Calculations on MgHg2Zn2Te5 (space group C222) with PBEsol (remark: doubtful: it relaxed to a cell whose proportions differ from the given one's by over 8%) yield an average volume per atom of 31.6 Å³/atom.
Calculations on Mo2O3 (space group R-3c) (+2% uniaxial strain along [11-20]) with PET-MAD-S 1.6 (machine-learned potential) yield an average volume per atom of 10.5 Å³/atom.
Calculations on Ba3CaRu2O9 (space group P-3m1) with r2SCAN yield an average volume per atom of 13.8 Å³/atom. In the lab, Ba3CaRu2O9 (P63/mmc) shows a volume of 14.60 Å³/atom (diffraction).
Calculations on tetragonal Fe5SnAl4 (space group P4/mmm, No. 123) with PBEsol yield an average volume per atom of 12.1 Å³/atom.